First-principles data

Within PBE, Nb₂CoAlS₂ (Pm, no. 6) (-1.5% uniaxial strain along [100]) is found to have a longest center-to-vertex distance in the Nb coordination polyhedron of 2.784 Å and a strain averaged over the two transverse directions of 0.364 %. Within WC, ScYAlN3 (P3m1) is found to have a calculated direct gap E_g,dir of 1.416 eV. Y₂CdS₄ thiospinel (+3% biaxial strain in the (001) plane, other dimensions held) was studied in PBEsol (remark: without LO-TO splitting), where its ω_max(Γ) equals 302 cm-1. Measurements on InN (P63mc) at ambient pressure find a volume of 15.39 Å³/atom (diffraction). Within GFN1-xTB (tight binding), B1 indium mononitride (at 10 GPa) is found to have a volume of 13.4 A^3/atom. HfRu₂N₃ (P3̄m1, no. 164) was studied in PBEsol, where its volume equals 10.0 A^3/atom. Measurements on unstrained CdIn2Se4 (α, P-42m) find an electron mass of 0.15 m_e (300 K, thermoelectric power). Within r2SCAN, CdIn₂Se₄ (cadmium indium selenide) (P4̄2m, no. 111) (-0.5% biaxial strain in the (001) plane) is found to have a conduction-band effective mass of 0.15 mₑ. Within PBE, Pb₃Sn₂Se₂Te₃ (I4mm, no. 107) (+1.5% uniaxial strain along [110]) is found to have a calculated direct gap E_g,dir of 0.284 eV. Measurements on CsAlF4 (P-62m) find a volume of 16.12 Å³/atom (diffraction). CsAlF₄ (caesium tetrafluoroaluminate) (I4̄m2, no. 119) was studied in LDA, where its volume equals 16.8 A^3/atom. Within PBEsol, LuAl₃O₆ (R3, no. 146) is found to have a ΔE_f of -3.25 eV/atom. Within PBE+D3, an atomically thin sheet of SnMgO₂ (+3% uniaxial strain along a shortest lattice vector) (remark: doubtful) is found to have an ionisation energy of 3.52 eV. AuCuIn2Sn6 (C2) was studied in PET-OMat-S (machine-learned potential) (remark: without LO-TO splitting), where its ω_max(Γ) equals 152 cm-1. Within PBEsol, CdZnTe₂ (P3m1, no. 156) is found to have a ΔE_f of -0.37 eV/atom. Co₃Pd (Imm2, no. 44) (-2.4% biaxial strain in the (010) plane) was studied in PET-OMat-S (machine-learned potential), where its volume equals 11.6 A^3/atom. An atomically thin sheet of GeBi₂STe₃ (+4.5% uniaxial strain in its plane, at right angles to a shortest lattice vector, other dimensions held) was studied in PBE (remark: doubtful), where its electron affinity equals 5.22 eV. Within PBE, SrAl₂ZrO₆ (R32, no. 155) (remark: doubtful: it includes the strain energy of another functional's geometry) is found to have a ΔE_f of -3.07 eV/atom. Within GFN1-xTB (tight binding), GeSi5 (I-4m2) (at 2 GPa) (remark: without LO-TO splitting) is found to have an ω_max(Γ) of 458 cm-1.